- EuPd₃B (Pm-3m): HISS atomic volume 16.4 Å³/atom; vs observed: volume = 14.78 Å³/atom (diffraction)
- ZrNiSi (Pnma): r2SCAN atomic volume 14.9 Å³/atom
- Ti₆In₂N (P-3m1), 4.5 GPa: PET-OMat-S (machine-learned potential) atomic volume 15.8 Å³/atom
- ordered Sc₀.₄In₀.₂Ga₀.₄N (R3m), 3 GPa: MACE-MPA-0 (machine-learned potential) atomic volume 10.9 Å³/atom
- ordered PdTe₀.₅Se₀.₅S (P1): r2SCAN atomic volume 23.0 Å³/atom
- BaCuZn₂ (Cmcm): AM05 atomic volume 21.7 Å³/atom
- KTlCl₄ (I4₁/a), +4.5% (100) biaxial strain: PBEsol atomic volume 31.5 Å³/atom; vs observed: unstrained KTlCl4 (I41/a): volume = 30.33 Å³/atom (diffraction)
- TaMo₂S₃Se₃ (Cm), +1% (001) biaxial strain: r2SCAN+D3(BJ) atomic volume 19.9 Å³/atom
- CaPbTi₂O₆ (P4mm): PBEsol atomic volume 12.1 Å³/atom
- ordered InP₀.₅As₀.₅ (P3m1): PET-MAD-S 1.6 (machine-learned potential) atomic volume 27.0 Å³/atom
- Pb₂HgSe₂Te (Cm): PET-MAD-S 1.6 (machine-learned potential) atomic volume 31.8 Å³/atom
- Rb₂TlBr₃ (Immm): r2SCAN atomic volume 40.0 Å³/atom
- CCl₂OS (P2₁/c): HSE06+D3(BJ) atomic volume 22.0 Å³/atom; vs observed: volume = 22.16 Å³/atom (130 K, diffraction)
- C₂N₂S (Pbca): PET-OMat-S+D3(BJ) (machine-learned potential) atomic volume 17.1 Å³/atom; vs observed: volume = 18.88 Å³/atom (diffraction)
- Mo2ZnC (R-3m): PBEsol atomic volume 13.0 Å³/atom
- LaFCl₂ (R3m): vdW-DF-cx atomic volume 23.7 Å³/atom